| crystal | space group | system | functional | remark | formation energy [eV/atom] | lab value |
|---|---|---|---|---|---|---|
| SrPbTi2O6 | Amm2 | - | r²SCAN | - | -3.00 | - |
| ZrCo₆Ge₃Si₃ | P6̄m2, no. 187 | - | PET-OMat-S (machine-learned potential) | - | -0.43 | - |
| AuO₂ | P4₂/mnm, no. 136 | - | WC | doubtful: it includes the strain energy of another functional's geometry | 0.17 | - |
| WSeS | P3̄m1, no. 164 | - | rev-vdW-DF2 | - | -0.75 | - |
| ScAlN₂ | C2/m, no. 12 | - | RPBE | doubtful: it includes the strain energy of another functional's geometry | -1.24 | - |
| Ta₃Hf₃C₂N | P3, no. 143 | - | PBEsol | - | -0.82 | - |
| NbW₃S₄Se₄ | Pm, no. 6 | - | r²SCAN | doubtful: it includes the strain energy of another functional's geometry | -0.80 | - |
| HfZr5N6 | Pmmm | - | PET-OMat-S (machine-learned potential) | - | -1.82 | - |
| Bi2O2Se | I4/mmm | - | LDA | - | -1.22 | formation enthalpy -438 kJ/mol (give or take 0.035, at 298 K, from decomposition pressures) |
| Al₃PSb₂ | I4̄m2, no. 119 | - | SevenNet-0 (machine-learned potential) | - | -0.28 | - |
| HfWO₅ | Pmn2₁, no. 31 | - | PBEsol | - | -2.65 | - |
| Co₃Pd | Imm2, no. 44 | FM state | LDA | doubtful: it includes the strain energy of another functional's geometry | 0.10 | - |
| RbZn2BO3F2 | R32 | - | SevenNet-l3i5 (machine-learned potential) | - | -2.20 | - |
| CaPrCr₂O₆ | Pmn2₁, no. 31 | - | PBE+U | - | -2.86 | - |
| BaTiO₂S | P4/mmm, no. 123 | - | PBE | doubtful: it includes the strain energy of another functional's geometry | -2.36 | - |
| Lu₂GaScO₆ | P6̄m2, no. 187 | - | PBEsol | doubtful: it includes the strain energy of another functional's geometry | -3.33 | - |
| CuGaO₂ | R3m, no. 160 | - | rev-vdW-DF2 | - | -1.20 | - |
| BeSnAs₂ | R3m, no. 160 | - | PBEsol+D3(BJ) | doubtful: it includes the strain energy of another functional's geometry | -0.04 | - |
| ErHo₂FeB₇ | Cmcm, no. 63 | - | PBE | - | -0.63 | - |
| Au₂AgGe | P6̄m2, no. 187 | - | PBE+D3(BJ) | - | 0.16 | - |
| Sr₂PbSnO₆ | P4/mmm, no. 123 | - | PBEsol | - | -1.99 | - |
| Hg4MgSeTe4 | I-4 | - | r²SCAN | - | -0.36 | - |
| HfNb₆N₇ | R3̄m, no. 166 | - | PET-OMat-S (machine-learned potential) | - | -1.04 | - |
| CrTiWN₃ | P3m1, no. 156 | - | r²SCAN | doubtful: it includes the strain energy of another functional's geometry | -0.68 | - |
| PdAu₃Sn₂ | C2/m, no. 12 | - | PET-MAD-S 1.6 (machine-learned potential) | - | -0.09 | - |
| In5AlAs4P2 | Pmm2 | - | WC | doubtful: it includes the strain energy of another functional's geometry | -0.25 | - |
| BaSrZr₂O₆ | Amm2, no. 38 | - | PBEsol | - | -3.38 | - |
| MgO₂ | R3̄m, no. 166 | - | PBE | - | -1.61 | MgO2 (Pa-3): formation enthalpy -2.152 eV/atom (298 K) |
| Sr₂Cu₂SiGe | Pmm2, no. 25 | - | PBE | doubtful: it includes the strain energy of another functional's geometry | -0.36 | - |
| TiNbO₄ | Cmmm, no. 65 | - | LDA | - | -3.37 | - |
| HfNb5 | P2/m | - | PET-OMat-S (machine-learned potential) | - | 0.03 | - |
| PbAl₂SnO₆ | P4/mmm, no. 123 | - | PBE | doubtful: it includes the strain energy of another functional's geometry | -1.73 | - |